Computed values

When ordered Mg$_{0.25}$Cd$_{0.75}$S$_{0.5}$Se$_{0.5}$ (R3m) (-1% (0001) biaxial strain) is calculated with DFT (r2SCAN), the frequency of the lowest Γ-point optical mode (negative values denote imaginary frequencies) is 53.50 cm⁻¹. We ran DFT (PBEsol) on Ta$_{2}$ZrB (C2/m) and found that its a is 4.823 angstrom, its unit-cell parameter b is 8.760 angstrom, its cell parameter along the c axis is 3.133 angstrom, its mass density is 11.64 g/cm3, its mean NN distance is 2.259 angstrom and its average distance d$_{avg}$ from B to the 6 nearest atoms is 2.276 angstrom. When ordered MgS$_{0.5}$Te$_{0.5}$ (R3m) (+1.5% (0001) biaxial strain) is calculated with DFT (r2SCAN) (remark: without LO-TO splitting), the highest optical phonon frequency at Γ is 345 cm⁻¹. We ran DFT (r2SCAN) on Al$_{2}$MgO$_{4}$ spinel (ε_[110] = +2%, uniaxial) (remark: without LO-TO splitting) and found that its highest optical phonon frequency at Γ is 762 cm⁻¹. Experiment gives unstrained Al2MgO4 (cubic spinel, Fd-3m) a highest zone-centre phonon of 768 cm⁻¹ (single crystal, confocal Raman).